formula  space group  system  observed  functional  remark  result
Cu3SbSe4  P-43m, No. 215  neutral Sb vacancy defect (VSb), 32-atom cell  -  HSEsol  -  D(E) averaged from about 0.4 eV below to about 0.4 eV above EF 0.434 states/eV per atom
Ag3AsO3  R3c  -  -  WC  -  atomic volume 13.9 Å³/atom
Sn3Ni2  R-3c, No. 167  (10-11) face, 10.5 Å film  -  HSE  -  E_vac − EF 4.19 eV
W2S2SeTe  P3m1  I substituting for Te (site 2 of 2), 1 in 6  -  HSE  doubtful  calculated largest gap near EF 0.486 eV; total spin magnetic moment of the cell 1 μB
GaHg2CuTe4  I-4, No. 82  neutral Te-on-Hg antisite (TeHg) (site 1 of 2), 32-atom cell  -  r²SCAN  -  mean outward NN displacement Δr around the defect 0.153 Å; maximum displacement of a host atom from its unrelaxed position 0.661 Å
ZnK2Te2  C2/c, No. 15  neutral K interstitial (K_i), 30-atom cell  undoped ZnK2Te2 (Ibam): band gap = 3.0 eV (powder, optical)  HSE  -  calculated largest gap near EF 2.644 eV; calculated energy separation between the highest filled and lowest empty states 0.000 eV
HgAg2GeTe4  I-42m, No. 121  (100) face, 15.8 Å film  -  PET-OMAD-S+D3(BJ) (machine-learned potential)  -  surface formation energy 0.62 J m-2
FeCu4S4  I-42m  -  -  HSE  -  calculated band gap Eg 0.00 eV
IrGe4  P3121, No. 152  Re on the Ir site (ReIr), 1 in 6  -  r²SCAN  -  lattice parameter a 6.249 Å; c-axis lattice parameter 7.829 Å; ⟨dNN⟩ (dopant site, 8-fold coordination) 2.544 Å; volume change per atom 0.597 %
Au2Rb4O  C2/m, No. 12  (010) face, 10.8 Å film  -  r²SCAN  -  surface formation energy 0.25 J m-2
AlCo3Sc2  R-3m, No. 166  Cd on the Al site (CdAl), 1 in 4  -  HISS  doubtful: the cells may be in different spin or electronic states, so their differences needn't come from the stated change  D(E) averaged from about 0.4 eV below to about 0.4 eV above EF 0.441 states/eV per atom
Al2PAs  Pmm2, No. 25  Te on the As site (TeAs) (site 3 of 3), 1 in 6  -  GGA-PBEsol  -  calculated largest gap near EF 0.860 eV; calculated energy separation between the highest filled and lowest empty states 0.000 eV
L11 PtCu  R-3m  Au substituting for Pt, 1 in 16  -  r²SCAN  -  D(E) averaged from about 0.4 eV below to about 0.4 eV above EF 0.457 states/eV per atom
Pt3V2  I4/mmm, No. 139  (110) face, 5.7 Å film  -  MACE-MPA-0 (machine-learned potential)  -  surface formation energy 2.27 J m-2
MoTiC2  R-3m, No. 166  Nb on the Mo site (NbMo), 1 in 7  -  r²SCAN  -  lattice parameter a 3.064 Å; c-axis lattice parameter 15.18 Å; ⟨dNN⟩ (dopant site, 6-fold coordination) 2.192 Å; volume change per atom 0.748 %
AuPd14Nb  P4/mmm, No. 123  neutral Pd vacancy defect (VPd) (site 1 of 5), 32-atom cell  -  HSE  -  D(E) averaged from about 0.4 eV below to about 0.4 eV above EF 0.703 states/eV per atom
ZnCaTeO5  C2/c, No. 15  Ga on the Zn site (GaZn), 1 in 4  -  r²SCAN  -  lattice parameter a 6.710 Å; unit-cell parameter b 9.216 Å; c-axis lattice parameter 7.438 Å; ⟨dNN⟩ (dopant site, 4-fold coordination) 1.844 Å; volume change per atom 0.943 %
NbTi3O8  C2/m  -  -  r²SCAN  -  D(E) averaged from about 0.4 eV below to about 0.4 eV above EF 0.489 states/eV per atom
Al4CuAg2Ir  P3m1, No. 156  Au on the Ir site (AuIr), 1 in 4  -  MACE-MPA-0 (machine-learned potential)  -  energy of substitution 1.02 eV
Sb2Se2Te  Cm, No. 8  -  -  GW (G₀W₀@HSE06)  -  calculated band gap Eg 0.67 eV
RbKAuAs  Ama2  Zn substituting for Au, 1 in 8  -  r2SCAN+rVV10  doubtful: it includes the strain energy of another functional's geometry  energy of substitution 1.06 eV
Pt2Pd3Zn2  C2/m  -  -  GGA-PBEsol  -  ΔHf -0.34 eV/atom
ZrCo2Ni4  I4/mmm  (101) surface, 3.7 Å film  -  BEEF-vdW  -  D(E) averaged from about 0.2 eV below to about 0.2 eV above EF 1.225 states/eV per atom; spin polarization P close to the Fermi level -65.69 %; maximum site-projected spin moment 1.696 μB
Ni3Ba  R-3m, No. 166  (10-10) face, 11.7 Å film  -  HSE  -  E_vac − EF 3.01 eV
Zn2Rh2Sr  I4/mmm, No. 139  -  -  HSE  -  D(E) averaged from about 0.2 eV below to about 0.2 eV above EF 0.318 states/eV per atom
K2HfPoO6  Fm-3m  Nb substituting for Hf, 1 in 4  -  r²SCAN  doubtful  energy of substitution 1.29 eV
VNb5  C2/m, No. 12  -  -  r2SCAN+SOC  -  D(E) averaged from about 0.2 eV below to about 0.2 eV above EF 1.493 states/eV per atom
TlAuI6  C2/m  (100) surface, 21.6 Å film  -  HLE16  -  E_vac − E_CBM 6.52 eV
SrCaY4O8  F-43m  -  -  GGA-PBEsol  -  directionally averaged hole effective mass (harmonic mean) 1.555 m_e; Voigt–Reuss–Hill shear modulus 44.12 GPa; isotropic Young's modulus in the Voigt–Reuss–Hill (VRH) scheme 117.8 GPa; highest Γ-point phonon frequency of the simulation cell 560.9 cm^-1; energy relative to the composition-weighted average of SrY2O4 and CaY2O4 in their Fd-3m forms 2.175 meV per atom; VRH Poisson's ratio 0.335
Co3Rh  P63/mmc, No. 194  (0001) face, 6.1 Å film  -  r²SCAN  doubtful  spin polarization P close to the Fermi level -62.30 %
AlAu5  P-62m, No. 189  (10-10) face, 12.9 Å film  -  HSE  -  D(E) averaged from about 0.2 eV below to about 0.2 eV above EF 0.274 states/eV per atom
RuLaGe3  I4mm, No. 107  As on the Ge site (AsGe) (5-fold site), 1 in 15  -  r²SCAN  -  lattice parameter a 4.429 Å; c-axis lattice parameter 10.20 Å; avg. dopant–NN distance 2.357 Å; volume change per atom 0.300 %